Simulation summary

Task: estimate the PBE result for cubic AgSe3 (Im-3m, No. 229).
Answer: formation energy 0.04 eV per atom

Q: What does LDA give for triclinic GeSi5 (P-1, No. 2)?
A: The calculated largest energy gap near the Fermi level is 0.550 eV and the calculated highest occupied to lowest unoccupied eigenvalue gap is 0.550 eV.

Task: estimate the optB88-vdW result for Sb2Se2Te (R3m) (remark: doubtful: it includes the strain energy of another functional's geometry).
Answer: formation energy -0.22 eV per atom

Task: estimate the LAK result for Rh.
Answer: average volume per atom 14.5 Å³/atom
Experiment gives Rh (Fm-3m) a volume of 13.75 Å³/atom (diffraction).

Q: What does PBE give for S incorporated on the Te sublattice (S_Te) (site 3 of 5) in monoclinic As2Sb2SeTe5 (Cm, No. 8) (1 in 15)?
A: The a-axis lattice constant is 7.191 Å, the unit cell dimension b is 4.150 Å, the cell length c is 20.72 Å, the mean dopant–neighbour distance over the 6 closest atoms is 3.096 Å and the atomic volume change ΔΩ/Ω0 is 0.136 %.

Q: What does HSE06 give for the tetragonal Pb2SSe (1 1 0) surface (P4mm, No. 99) (15.3 Å film)?
A: The ionization energy is 4.63 eV.

Q: What does LDA give for the orthorhombic FeNiB2 (0 1 0) surface (Pmn21, No. 31) (20.8 Å film) (remark: doubtful: it includes the strain energy of another functional's geometry)?
A: The surface energy is 3.03 J/m2.

Task: estimate the PBE+D3(BJ) result for Mg incorporated on the Sb sublattice (Mg_Sb) (site 2 of 3) in rhombohedral BiSb3Se2Te4 (R3m, No. 160) (16.7% Mg).
Answer: calculated highest occupied to lowest unoccupied eigenvalue gap 0.000 eV